HfSn3O8 [I-42m], on the lattice of HfZr3O8 by HSE06 -> calculated lowest direct band-gap energy E$_{dir}$ 3.597 eV
ZnMgO$_2$ [Pmn2$_1$] by HSE06 -> calculated lowest direct band-gap energy E$_{dir}$ 3.346 eV [expt.: ZnMgO2 (alloy, P63mc): band gap 4.5 eV (film)]
Si$_2$O$_3$H$_2$ [R-3], +2.4% uniaxial strain along [0001] by HSE06@PBE -> calculated lowest direct band-gap energy E$_{dir}$ 8.304 eV
SnSiO$_4$ [Cmmm], -4.5% biaxial strain in the (100) plane, other dimensions held by PBE+D3 -> calculated lowest direct band-gap energy E$_{dir}$ 3.207 eV
GaB4N3P2 [R3m], +1% biaxial strain in the (0001) plane by GFN1-xTB (tight binding) -> calculated lowest direct band-gap energy E$_{dir}$ 0.717 eV
HgCdTe$_2$ [P3m1], +1.5% biaxial strain in the (0001) plane by HSE06 -> calculated lowest direct band-gap energy E$_{dir}$ 0.290 eV
ordered PdTe<sub>0.5</sub>Se<sub>0.5</sub>S [Pc], +1.2% uniaxial deformation along [001] by HSE06 -> calculated lowest direct band-gap energy E$_{dir}$ 1.727 eV
CdCaCl$_4$, two-dimensional structure, +1.5% uniaxial strain in its plane, at right angles to a shortest lattice vector by RPBE -> calculated lowest direct band-gap energy E$_{dir}$ 4.028 eV
luzonite Ga$_3$AlAs$_4$ [P-43m] by revTPSS -> calculated lowest direct band-gap energy E$_{dir}$ 0.980 eV [expt.: Ga0.75Al0.25As (alloy, F-43m): band gap 1.81 eV (film, 300 K, direct, reflectivity)]
LuYLa$_2$O$_6$ [P3m1], -3% biaxial strain in the (0001) plane by r²SCAN -> calculated lowest direct band-gap energy E$_{dir}$ 3.961 eV
Al$_2$Bi$_2$As$_3$Br$_3$, two-dimensional structure by HSE06@PBE -> calculated lowest direct band-gap energy E$_{dir}$ 1.499 eV
K$_4$SbTaO$_6$ [P3] by HSE06@PBE -> calculated lowest direct band-gap energy E$_{dir}$ 4.324 eV
Ta$_2$SrBa$_3$O$_9$ [P-3m1] by GGA-PBEsol -> calculated lowest direct band-gap energy E$_{dir}$ 3.446 eV
AlBNP [P-6m2], +3% uniaxial strain along [11-20], other dimensions held by PBE0@PBE -> calculated lowest direct band-gap energy E$_{dir}$ 1.483 eV
Al$_3$InP$_2$As$_2$ [P3m1], on the lattice of GaAl3P2As2 by optB88-vdW -> calculated lowest direct band-gap energy E$_{dir}$ 0.988 eV
GeSn$_3$S$_3$Se$_5$ [P3m1] by LDA (remark: doubtful: the gap is so narrow that the bands may be crossed or inverted) -> calculated lowest direct band-gap energy E$_{dir}$ 0.451 eV
CdZnTe2 [P3m1], -1.6% biaxial strain in the (0001) plane by HSE06 -> calculated lowest direct band-gap energy E$_{dir}$ 1.468 eV
Y$_2$LaN$_3$ [P-3m1] by MS2 -> calculated lowest direct band-gap energy E$_{dir}$ 0.456 eV
SnGeSi$_2$O$_8$ [P3], +2.4% biaxial strain in the (0001) plane, other dimensions held by GGA-PBE -> calculated lowest direct band-gap energy E$_{dir}$ 3.229 eV
AlB3N4 [P3m1], -2% biaxial strain in the (11-20) plane by GFN1-xTB (tight binding) -> calculated lowest direct band-gap energy E$_{dir}$ 1.576 eV
Al$_4$PAs$_3$ [Amm2], +2.25% biaxial strain in the (001) plane, other dimensions held by GGA-PBE -> calculated lowest direct band-gap energy E$_{dir}$ 1.391 eV
Al$_3$Y$_2$Sc$_3$N$_8$ [Cm], -2.4% biaxial strain in the (010) plane, other dimensions held by LDA -> calculated lowest direct band-gap energy E$_{dir}$ 0.989 eV
GeBiSbTe4, nanosheet, both in-plane lattice constants changed by +0.5% by revPBE -> calculated lowest direct band-gap energy E$_{dir}$ 0.561 eV
TiSi$_3$O$_8$ [Cmmm], -2.4% biaxial strain in the (100) plane by r²SCANh -> calculated lowest direct band-gap energy E$_{dir}$ 3.456 eV
TaLaBa$_2$O$_6$ [R-3], -2% biaxial strain in the (0001) plane by GGA-PBE -> calculated lowest direct band-gap energy E$_{dir}$ 3.911 eV
Be$_2$RbBO$_3$F$_2$ [R32], -2% uniaxial strain along [0001] by HSE06@PBE -> calculated lowest direct band-gap energy E$_{dir}$ 8.039 eV [expt.: unstrained Be2RbBO3F2 (R32): optical gap 8.18 eV (UV absorption edge)]
Hf3ZrO8 [P-4m2], +0.8% biaxial strain in the (100) plane by PBE0@PBE -> calculated lowest direct band-gap energy E$_{dir}$ 7.070 eV
rutile GeO$_2$, at 9 GPa by HSE06@PBE -> calculated lowest direct band-gap energy E$_{dir}$ 3.917 eV [expt.: GeO2 (rutile, P42/mnm) at ambient pressure: band gap 4.68 eV]
Mg$_6$S$_3$Te$_2$Se [P31m], +0.5% biaxial strain in the (0001) plane by mBJ -> calculated lowest direct band-gap energy E$_{dir}$ 3.178 eV
BP [R-3m] by HSE06@PBE -> calculated lowest direct band-gap energy E$_{dir}$ 3.305 eV [expt.: BP (F-43m): smallest direct gap 4.25 eV (film, photo- and electroreflectance)]
K2LuAgI6 [Fm-3m] by PBE0@PBE -> calculated lowest direct band-gap energy E$_{dir}$ 4.019 eV
InScN$_2$ [P3m1], +1.5% biaxial strain in the (0001) plane by GW (G0W0@PBE) -> calculated lowest direct band-gap energy E$_{dir}$ 2.057 eV